First-principles data

crystal, space group, case, lab value, functional, result
rhombohedral graphite (C), -, -, volume = 8.74 Å³/atom (diffraction), vdW-DF3-opt1, volume 8.7 Å³/atom
CuAuTa, "P4/nmm, tetragonal", -, -, DFT-r2SCAN, density 15.40 g/cm³; mean distance to the nearest neighbour 2.732 Å; lattice constant a 2.796 Å; lattice constant c 12.18 Å; mean distance from the Au site to its 12 nearest neighbours 2.845 Å
Au2AgSb, "Pmmm, orthorhombic", -, -, DFT-r2SCAN, formation energy 0.06 eV/atom
Al4Cu2Pt, "C2/m, monoclinic", -, -, DFT-PBEsol, volume 14.0 Å³/atom
MoNb3Hf2N6, "Amm2, orthorhombic", -2% biaxial strain in the (001) plane, -, MACE-MPA-0 (machine-learned potential), volume 10.8 Å³/atom
rutile IrO2, -, +2.25% shear strain between [100] and [001], -, DFT-PBEsol, density of states within about 0.2 eV of the Fermi level 0.469 states/eV per atom; energy relative to the unstrained cell 1.863 meV/atom; shear stress 2.526 GPa
NpB2C, "R-3m, rhombohedral", -, -, DFT-HSE06, magnetic moment 0.81 μB/atom
ordered Cd0.5Mg0.5S, "I-42d, tetragonal", -, -, DFT-r2SCAN, volume 23.9 Å³/atom